hexagonal KBi4O6I [P6/mmm] | MACE-MPA-0 (machine-learned potential) | atomic volume: 28.8 Å³/atom
hexagonal Pr3Ni13B2 [P6/mmm] | GGA-PBE | atomic volume: 13.3 Å³/atom
ZnMnSeTe [R-3m] | LDA | formation energy from the elements: -0.09 eV/atom
tetragonal CeCo2Ge2 [I4/mmm] | GGA-PBEsol | mass density: 8.463 g cm⁻³ | mean nearest-neighbour (NN) spacing: 2.480 angstrom | lattice parameter a: 3.999 angstrom | lattice parameter c: 9.893 angstrom | average of the 4 shortest interatomic distances from the Co site: 2.322 angstrom; vs experiment: a = 4.09, c = 10.23 Å (ThCr2Si2-type tetragonal, 300 K, powder x-ray diffraction)
orthorhombic Ga (elemental gallium) [Cmce], biaxially strained by +1.2% in the (100) plane | SevenNet-l3i5 (machine-learned potential) | energy relative to the unstrained structure: 0.629 meV/atom | ⟨σ_∥⟩ (tension positive): 0.385 GPa
ordered InSe0.5S0.5, atomically thin sheet | r²SCAN (remark: doubtful) | electron affinity (EA): 4.43 eV
HfWCrC3 [P3m1] | GGA-PBEsol | magnetization M: 0.31 Bohr magnetons per atom
rhombohedral Sc2Nb2CN3 [R-3m], biaxially strained by -1% in the (0001) plane | GGA-PBEsol | computed band gap: 0.00 eV